Calculated properties

Within r2SCAN, orthorhombic SnRa (space group No. 63) is found to have a V/N of 43.0 Å^3/atom. monoclinic Cs$_{2}$SiO$_{4}$H$_{2}$ (space group No. 15) was studied in r2SCAN, where its V/N equals 16.7 Å^3/atom. Within r2SCAN with spin-orbit coupling in second variation, tetragonal PdNi$_{4}$ (space group No. 139) is found to have an orbital contribution μ$_{L}$ to the moment of the most magnetic atom in r²SCAN of 0.058 μB. cubic cobalt orthosilicate (space group No. 227) was studied in HSE06, where its calculated bandgap energy equals 3.62 eV. Within r2SCAN, the (102) surface of MgNiSnO4 (space group P4122) (remark: may be polar) is found to have an E$_{surf}$ of 1.66 J/m2. trigonal Zr$_{2}$Hf$_{2}$O (space group No. 147) was studied in r2SCAN, where its heat of formation equals -1.21 eV per atom. Within r2SCAN, monoclinic NbLuSr$_{2}$O$_{6}$ (space group No. 14) is found to have a heat of formation of -3.40 eV per atom. cubic Co$_{4}$SrAs$_{12}$ (space group No. 204) was studied in r2SCAN, where its ρ$_{calc}$ equals 7.01 g/cm³, its signed distance to the hull of all other phases (positive above) equals 50 meV per atom, its cohesive energy equals 3.58 eV per atom and its density of states at the Fermi energy equals 0.33 per eV per atom. tetragonal CoV$_{2}$Ti$_{2}$ (space group No. 139) was studied in r2SCAN (remark: the magnetic order is undecided), where its largest atomic magnetic moment equals 1.20 μB, its volume magnetization μ$_{0M}$ equals 0.00 T, its spin polarization ratio at the Fermi energy (absolute value) equals 0.00 % and its energy gain of the FM state over the most stable alternative spin configuration equals -4 meV per magnetic atom. Within r2SCAN, tetragonal In$_{3}$Sc (space group No. 139) is found to have a ρ$_{calc}$ of 7.04 g/cm³, a cohesive energy of 3.17 eV per atom and a density of states at the Fermi energy of 0.525 per eV per atom. LaAuO2 (space group P63/mmc) (start: r²SCAN) was studied in G₀W₀@r2SCAN, where its minimum direct G0W0 band gap (r2SCAN starting point) equals 4.20 eV and its difference between the direct and fundamental band gaps (G0W0 from r2SCAN) equals 0.09 eV. TbTiSi (space group P4/nmm) (temperature: 300) was studied in r2SCAN, where its τ$_{4ph}$⁻¹/τ$_{tot}$⁻¹ for heat-carrying modes (r2SCAN-BTE, T = 300 K) equals 2.8 % and its Λ$_{50}$ at 300 K (phonon BTE, r2SCAN) equals 206.9 nm. Within r2SCAN+rVV10, the (001) surface of NaBaBS3 (space group C2/m) is found to have an ionization potential of 4.09 eV. cubic calcium polonide (space group No. 225) was studied in the Wannier-Mott model (on r2SCAN's masses and permittivity) (remark: by the Wannier-Mott model), where its lowest singlet exciton binding energy based on G0W0 quasiparticle energies equals 0.0264 eV. tetragonal Ni$_{4}$Cr (space group No. 87) was studied in r2SCAN, where its B$_{0}$ equals 200 GPa. Within PBEsol+DMFT at 600 K with a fixed double counting, Cs2AgNbTe4 (space group Fddd) is found to have a magnetic-ion PDOS normalized to the total DOS at the poorer DMFT gap edge (0 when the gap is absent or determined by a wide band) of 0.00 %. Within r2SCAN, orthorhombic Cr$_{4}$Ti$_{2}$Si$_{5}$ (space group No. 72) is found to have a ρ$_{calc}$ of 5.28 g/cm³, a signed distance to the hull of all other phases (positive above) of -42 meV per atom, a cohesive energy of 4.72 eV per atom and a density of states at the Fermi energy of 0.56 per eV per atom. Within PBEsol, tetragonal Al$_{8}$Cr$_{4}$Er (space group No. 139) (remark: 4f moments left out) is found to have a net magnetization of 0.00 μB per atom. MnGeO3 (space group Pnma) was studied in r2SCAN, where its B$_{0}$ equals 221 GPa. Within HSE06, Ag2InGaTe2Se2 (space group C2) is found to have a calculated E$_{g}$^dir of 1.15 eV. RbDy2CuSe4 (space group Cmcm) was studied in r2SCAN, where its V/N equals 26.2 Å^3/atom. In experiments on it, the volume is 25.94 Å³/atom (diffraction). layered perovskite MoSr$_{2}$O$_{4}$ (space group No. 139) was studied in r2SCAN, where its V/N equals 14.2 Å^3/atom. Mn3Se2S4 (space group P3m1) was studied in HSE06 (remark: the magnetic order is undecided), where its largest atomic magnetic moment equals 3.42 μB, its volume magnetization μ$_{0M}$ equals 0.51 T and its energy gain of the FM state over the most stable alternative spin configuration equals 0.0 meV per magnetic atom. cubic PtMg (space group No. 198) was studied in r2SCAN, where its heat of formation equals -0.75 eV per atom. In experiments on it, the formation enthalpy is -157 kJ/mol (give or take 0.022, at 298 K, by solution calorimetry).